Computed values

1. cubic perovskite BaTiO<sub>3</sub>, ε<sub>biax</sub> = +2% in the (001) plane: DFT-PBE volume per atom 13.3 Å3/atom [experimental value: unstrained BaTiO3 (Pm-3m): volume = 12.86 Å³/atom (diffraction)]
2. La<sub>3</sub>NbO<sub>7</sub> (Cmcm, #63): PET-OMat-S+D3(BJ) (machine-learned potential) volume per atom 14.9 Å3/atom [experimental value: volume = 15.01 Å³/atom (diffraction)]
3. WMoS4 (P-3m1), -3% biaxial strain in the (0001) plane: GFN1-xTB (tight binding) (remark: doubtful: it relaxed to a cell whose proportions differ from the given one's by over 8%) volume per atom 16.4 Å3/atom
4. body-centered cubic Sr: DFT-PBE volume per atom 53.9 Å3/atom [experimental value: Sr (Fm-3m): volume = 56.32 Å³/atom (diffraction)]
5. Ba<sub>2</sub>TiVS<sub>6</sub> (P-3m1, #164): MACE-MPA-0 (machine-learned potential) volume per atom 22.9 Å3/atom
6. CoNi<sub>2</sub>Si<sub>6</sub> (Immm, #71), ε<sub>biax</sub> = +1.5% in the (001) plane: PET-OMat-S (machine-learned potential) volume per atom 13.2 Å3/atom
7. Mn<sub>2</sub>PtNi<sub>5</sub> (Cmmm, #65), uniaxial [100] strain of +1%: DFT-PBEsol volume per atom 11.5 Å3/atom
8. orthorhombic MnCoSi (Pnma): DFT-PBE volume per atom 11.9 Å3/atom [experimental value: volume = 12.27 Å³/atom (diffraction)]
9. Na<sub>2</sub>H<sub>2</sub>OS (Pm, #6): DFT-PBE volume per atom 15.1 Å3/atom
10. alpha-Sn (Fd-3m, #227): DFT (LDA) volume per atom 33.0 Å3/atom [experimental value: volume = 34.19 Å³/atom (diffraction)]
11. GeSb<sub>2</sub>Se<sub>2</sub>Te<sub>2</sub> (R-3m, #166), ε<sub>biax</sub> = +1.5% in the (0001) plane: DFT-PBEsol volume per atom 26.7 Å3/atom
12. LuNd<sub>2</sub>Ni<sub>3</sub>Si<sub>6</sub> (Cmmm, #65): DFT-PBE volume per atom 17.1 Å3/atom
13. PbBiSbSe<sub>4</sub> (R3m, #160): r2SCAN+rVV10 volume per atom 28.4 Å3/atom
14. Bi2Sb2Se3STe2 (Pm): DFT (LDA) volume per atom 27.6 Å3/atom
15. PtS (P4<sub>2</sub>/mmc, #131), ε<sub>biax</sub> = +2% in the (001) plane: optB88-vdW volume per atom 19.7 Å3/atom [experimental value: unstrained PtS (P42/mmc): volume = 18.36 Å³/atom (diffraction)]
16. TiWO<sub>5</sub> (I4mm, #107): CHGNet 0.3.0 (machine-learned potential) volume per atom 17.7 Å3/atom